We ran r2SCAN+rVV10 on Sc3CoC4 (space group Immm) and found that its Wulff shape elongation is 1.02, its particle flatness (Wulff model) is 1.15, its average surface energy of the equilibrium crystal shape is 2.02 J/m², its formation energy E_f of 5 nm NPs is -0.380 eV atom⁻¹ and its ECS sphericity is 0.91.

When CuMg30AlO32 (space group P4/mmm) is calculated with HSE06 hybrid DFT, the magnetization M is 0.0 Bohr magnetons per atom.

When Sr2Ca2Bi2O (space group I4/mmm) is calculated with r2SCAN meta-GGA, the V/N is 29 Å³/atom.

We ran GGA-PBEsol on Sr3PtP4 (space group Immm) and found that its V/N is 24 Å³/atom.

When Sr5PbNb36O96 (space group Pm) is calculated with r2SCAN meta-GGA, the magnetization M is 0.0 Bohr magnetons per atom.

We ran r2SCAN+D4 on VS3 (space group P2_1/m) and found that its sliding energy barrier is 1.46 meV/Å² and its sliding energy barrier (higher value if there are two interlayer gaps) is 1.46 meV/Å².

We ran r2SCAN meta-GGA on LiCuMnO4 (space group Imma) and found that its magnetization M is 0.1 Bohr magnetons per atom.

We ran r2SCAN meta-GGA on Ca10Rh4O (space group P-1) (spin-restricted) and found that its V/N is 25 Å³/atom.

We ran r2SCAN+rVV10, against HSE06's band edges on Cl in an interstitial position in AgMg2GaTe4 (space group I-42m) and found that its donor level below the CBM is 1.44 eV, its acceptor charge transition level referenced to the VBM is 0.76 eV and its trap depth of the deepest defect level, relative to the nearest band edge is 0.76 eV.

When D019 Ti3Ga (space group P6_3/mmc) is calculated with r2SCAN meta-GGA, the V/N is 16 Å³/atom. As measured, it has a volume of 16.54 Å³/atom (diffraction).

When the (111) surface of Ru3Al2B2 (space group Cmmm) is calculated with the study of adsorption in HSE06 (starting from r2SCAN's structures), the HSE06 adsorption energy of H is -0.628 eV.

When Ta2N(101) surface (space group P4_2/mnm) is calculated with r2SCAN meta-GGA (remark: perhaps lowered by a distortion), the γ_surf is 2.3 J/m².